{"formula": "colquiriite AlCaLiF6", "xc": "r²SCANh", "cell parameter a [Å]": 4.977, "lattice parameter c [Å]": 9.649, "experiment": "a = 5, c = 9.65 Å (single crystal)"}
{"formula": "IrSi3", "sg": "P63mc", "xc": "RPBE", "net magnetic moment μ [μB/atom]": 0.00}
{"formula": "CsTa3O12Se2", "sg": "No. 164", "xc": "HSE06+D3", "cell parameter a [Å]": 5.522, "lattice parameter c [Å]": 10.400, "experiment": "a = 5.515, c = 10.571 Å (293 K, diffraction)"}
{"formula": "GdK3F6", "sg": "No. 14", "xc": "PBEsol, harmonic, on the crystal relaxed again in that", "remark": "without LO-TO splitting", "highest optical phonon frequency at Γ [cm^-1]": 453}
{"formula": "W", "sg": "Im-3m", "xc": "rVV10", "bulk modulus K [GPa]": 300, "experiment": "bulk modulus 311.2 GPa (295 K, adiabatic)"}
{"formula": "EuB6", "sg": "Pm-3m", "xc": "BLYP", "net magnetic moment μ [μB/atom]": 0.98, "experiment": "saturation moment per atom 1 μB (cubic hexaboride)"}
{"formula": "Pt2Er", "sg": "No. 227", "xc": "vdW-DF-cx", "formation enthalpy [eV per atom]": -1.12, "experiment": "formation enthalpy -323.3 kJ/mol (powder, direct synthesis calorimetry)"}
{"formula": "ilmenite TiNiO3", "xc": "RPBE", "V/N [Å3/atom]": 10.6, "experiment": "volume 10.08 Å³/atom (diffraction)"}
{"formula": "α-GaAgO2", "xc": "r²SCAN, Reuss's bound at 300 K", "bulk modulus K [GPa]": 150, "experiment": "bulk modulus 169 GPa (3-layer polytype, powder, synchrotron XRD to 9.7 GPa)"}
{"formula": "La5Si3", "sg": "No. 140", "xc": "BLYP", "cell parameter a [Å]": 8.151, "lattice parameter c [Å]": 14.381, "experiment": "a = 7.95 Å"}
{"formula": "MnIrSn", "sg": "F-43m", "xc": "r²SCAN+D3", "formation enthalpy [eV per atom]": -0.32}
{"formula": "tetragonal KO2", "sg": "I4/mmm", "xc": "revPBE", "μ_spin(O) [Bohr magnetons]": 0.32}
{"formula": "K2Au2SnS4", "sg": "P-1", "xc": "r²SCAN0", "theoretical Eg^dir [eV]": 4.02}
{"formula": "SnCdNa2S4", "sg": "No. 5", "xc": "r²SCANh", "theoretical Eg^dir [eV]": 3.08}
{"formula": "In3Gd", "sg": "No. 221", "xc": "vdW-DF-cx", "formation enthalpy [eV per atom]": -0.49}
{"formula": "BaFeSi4O10", "sg": "P4/ncc", "xc": "r²SCANh", "formation enthalpy [eV per atom]": -2.95}
{"formula": "AgTlTe2", "sg": "No. 119", "xc": "vdW-DF2", "cell parameter a [Å]": 3.816, "lattice parameter c [Å]": 19.205, "experiment": "a = 3.92, c = 15.22 Å (298 K)"}
{"formula": "NbSbO4", "sg": "Pna21", "xc": "BLYP", "remark": "of the electrons alone, at long wavelengths", "refractive index n": 2.36, "linear birefringence": 0.0519, "experiment": "refractive index 2.3977 (stibiocolumbite, single crystal, at 589 nm, least principal value)"}
{"formula": "chalcopyrite AgInS2", "sg": "I-42d", "xc": "PBE0", "formation enthalpy [eV per atom]": -0.58}
{"formula": "WAg2O4", "sg": "No. 34", "xc": "optB86b-vdW", "theoretical Eg^dir [eV]": 1.71, "experiment": "optical gap 3.22 eV (at an unstated temperature, on a commercial sample)"}
{"formula": "ZrCuRbSe3", "sg": "No. 63", "case": "on the r2SCAN+rVV10 structure", "xc": "GLLB-SC", "theoretical Eg^dir [eV]": 1.11, "experiment": "band gap 0.95 eV (diffuse reflectance)"}
{"formula": "tetragonal BiOCl", "sg": "No. 129", "xc": "revTPSS", "cell parameter a [Å]": 3.903, "lattice parameter c [Å]": 7.454, "experiment": "a = 3.887, c = 7.354 Å (bismoclite)"}
{"formula": "SrFe2As2", "sg": "I4/mmm", "xc": "r²SCAN+rVV10", "remark": "the same as without the splitting, since it is a metal in r²SCAN+rVV10", "highest zone-center phonon frequency with LO-TO splitting [cm^-1]": 262}
{"formula": "CrOCl", "sg": "No. 59", "xc": "r²SCAN+D4", "formation enthalpy [eV per atom]": -2.07, "experiment": "formation enthalpy -2.01 eV/atom"}